Calculated properties

| compound | space group | case | lab value | functional | remark | result |
|---|---|---|---|---|---|---|
| indium(III) antimonide | Pmna | +3% uniaxial strain along [001] | unstrained InSb (F-43m): volume = 33.98 Å³/atom (diffraction) | r2SCAN | - | volume 29 Å3/atom |
| Ba2 In4 Ir1 Pd1 | Amm2 | - | - | r2SCAN | - | D(E) averaged from about 0.2 eV below to about 0.2 eV above EF 0.430 states/eV per atom |
| Al2 Ga2 N1 P3 | P3m1 | - | - | PBEsol | doubtful: the gap is so narrow that the bands may be crossed or inverted | computed VBM–CBM gap 0.1 eV |
| Ni5 Rh4 Ru2 | P-1 | - | - | MACE-MPA-0 (machine-learned potential) | without LO-TO splitting | highest-frequency Γ mode without LO–TO splitting 215 cm^-1 |
| In2B3N5 | I-4m2 | - | - | SCAN+rVV10 | doubtful | directionally averaged hole effective mass (harmonic mean) 0.493 mₑ |
| Pt1 Ti1 V3 Zr1 | R3m | - | - | r2SCAN | - | volumetric mass density 8.530 g cm⁻³; mean nearest-neighbor separation 2.668 Å; cell parameter a 5.017 Å; lattice constant c 13.05 Å; average distance from the Pt site to its 6 nearest neighbors 2.613 Å |
| Al1 Ga4 In1 P6 | Pmm2 | +3% uniaxial strain along [001], other dimensions held | - | PBEsol | - | directionally averaged hole effective mass (harmonic mean) 0.224 mₑ; energy difference ΔE with respect to the unstrained lattice 6.999 meV/atom; uniaxial stress (tension positive) 3.669 GPa |
| C₆H₃I₂NSe₃ | P-1 | - | - | HSE06+D3 | - | computed VBM–CBM gap 1.0 eV |
| Si1 Ta3 | I-4 | - | - | PBEsol | - | elastic stiffness coefficient c33 379.5 GPa; elastic stiffness coefficient c44 85.99 GPa; Poisson's ratio (Hill) 0.321; vL (polycrystal) 4.867 km s⁻¹; vt (polycrystal) 2.501 km s⁻¹; Debye temperature ΘD from the average sound velocity 327.1 K |
| Ag1 V7 | I4/mmm | - | - | PET-OMAD-S (machine-learned potential) | - | G_VRH 36.03 GPa; Young's modulus E in the Hill approximation 101.0 GPa; elastic stiffness coefficient c11 224.0 GPa; elastic stiffness coefficient c12 150.9 GPa; elastic stiffness coefficient c13 138.7 GPa; elastic stiffness coefficient c33 232.9 GPa |
| AlZn2SbO6 | R3 | on the lattice of ScZn2SbO6 | - | PBEsol | - | elastic stiffness coefficient c13 57.10 GPa; elastic stiffness coefficient c33 227.8 GPa; elastic stiffness coefficient c44 53.76 GPa; Poisson's ratio (Hill) 0.274; vL (polycrystal) 6.289 km s⁻¹; vt (polycrystal) 3.511 km s⁻¹ |
| YIrAl | P-62m | - | - | PET-OMat-S (machine-learned potential) | - | bulk modulus B0 117 GPa |